ZrZnH6 (R-3m) (at 20 GPa) was studied in PBEsol, where its lattice constant a equals 3.205 Å, its lattice constant c equals 15.60 Å, its density equals 5.840 g/cm³ and its mean distance to the nearest neighbour equals 1.817 Å.

Within PBEsol, Al2Ga3InN6 (Cm) (+2% uniaxial deformation along [100]) is found to have a longest distance from In to its first shell of neighbours of 2.142 Å and a mean transverse strain of -0.530 %.

Within PBE+U, Na2Mn5Si4O14 (P1) is found to have a lattice constant a of 5.639 Å, a lattice constant b of 7.834 Å and a lattice constant c of 8.398 Å.

MgCaO2 (P4/mmm) was studied in LDA (VWN), where its calculated band gap equals 3.0 eV.

Sc4InN5 (I4/m) was studied in PBE, where its hole mass (harmonic mean over directions) equals 0.448 m_e.

ThCr2Si2-type Pd2BaAs2 (initial space group I4/mmm) was studied in PBE, where its density of states within about 0.2 eV of the Fermi level equals 0.437 states/eV per atom.

face-centered cubic Ir was studied in PBE, where its density of states within about 0.2 eV of the Fermi level equals 0.940 states/eV per atom, its mean Fermi velocity equals 7.723 10⁵ m/s, its shear modulus (Hill average) equals 231.4 GPa, its Young's modulus (Hill average) equals 569.5 GPa, its elastic constant C11 equals 598.5 GPa and its elastic constant C12 equals 229.5 GPa. Experimentally, it has a shear modulus of 210 GPa (fcc, 298 K, annealed), a Young's modulus of 528 GPa (fcc, 293 K), a C11 of 580 GPa (single crystal, 300 K) and a C12 of 242 GPa (fcc, 298 K).

SbNiO3 (P4mm) (on the lattice of SbMnO3) was studied in LDA, where its net moment equals 0.0 μB per atom.

BiRuFe2O6 (R3) (+5.4% shear strain between [0001] and [1-100]) was studied in PBE, where its density of states within about 0.2 eV of the Fermi level equals 0.467 states/eV per atom, its spin polarisation near the Fermi level equals -85.95 %, its largest spin moment on one atom equals 3.616 μB, its energy relative to the unstrained cell equals 2.169 meV/atom and its shear stress equals 1.600 GPa.

LiZnNbO4 (P4122) (+1.6% uniaxial strain along [001]) was studied in PET-OMAD-S (machine-learned potential), where its volume equals 11 Å³ per atom. Measurements on unstrained LiZnNbO4 (P4122) find a volume of 11.07 Å³/atom (293 K, diffraction).

Within PBEsol, Cu2Co (I4/mmm) ((110)-plane biaxial strain: +2%, cell clamped out of plane) is found to have a net moment of 0.5 μB per atom.

Within SevenNet-0+D3(BJ) (machine-learned potential), BiSb3SeTe5 (Cm) (-1.5% biaxial strain in the (100) plane) is found to have an energy relative to the unstrained cell of 2.304 meV/atom and a mean in-plane stress, positive in tension of -0.792 GPa.

InSc3N4 (Cmmm) (ε = +2% along [001], all other strain components zero) was studied in GW (G₀W₀@PBE), where its calculated smallest direct gap equals 1.662 eV.

AlGa5P6 (C222) ((001)-plane biaxial strain: +2.4%, cell clamped out of plane) was studied in PBEsol, where its calculated band gap equals 1.4 eV.

Al7PAs6 (R3m) (+1.2% uniaxial strain along [0001]) was studied in PBE, where its mean transverse strain equals -0.227 %.

spinel In2CdO4 (at the lattice parameters of ZnIn2O4) was studied in PET-MAD-S 1.6 (machine-learned potential), where its shear modulus (Hill average) equals 28.34 GPa, its Young's modulus (Hill average) equals 81.50 GPa, its elastic constant C11 equals 232.8 GPa, its elastic constant C12 equals 212.7 GPa, its elastic constant C44 equals 54.84 GPa and its Poisson's ratio (Hill average) equals 0.438.

AlScIn4N6 (P3m1) was studied in PET-MAD-S 1.6 (machine-learned potential), where its bulk modulus equals 147 GPa.

Within MACE-MPA-0 (machine-learned potential), Zr3CN2 (I4/mmm) is found to have a volume of 12 Å³ per atom.

Zr2N2S (P-3m1) ((11-20)-plane biaxial strain: +2.4%, cell clamped out of plane) was studied in PBEsol, where its calculated smallest direct gap equals 1.560 eV.

Within PBE0@PBE, In2CdMg2SiO8 (Cm) (+1.6% (001) biaxial strain) is found to have a calculated smallest direct gap of 3.670 eV.

CdMn5Se (P4/mmm) (+0.8% (001) biaxial strain) was studied in PET-OMat-S (machine-learned potential), where its energy relative to the unstrained cell equals 0.744 meV/atom and its mean in-plane stress, positive in tension equals 0.899 GPa.

Within PBEsol, Ge3SiO8 (Cmmm) (+2% (001) biaxial strain) is found to have a calculated band gap of 2.0 eV.

Nb3TiO8 (Immm) was studied in RPBE, where its density of states within about 0.4 eV of the Fermi level equals 0.424 states/eV per atom.

Within r2SCAN, SrCaNb2O6 (Fm-3m) is found to have a density of 5.243 g/cm³, a mean distance to the nearest neighbour of 2.175 Å, a lattice constant a of 8.035 Å and a mean distance from the Nb site to its 6 nearest neighbours of 2.009 Å.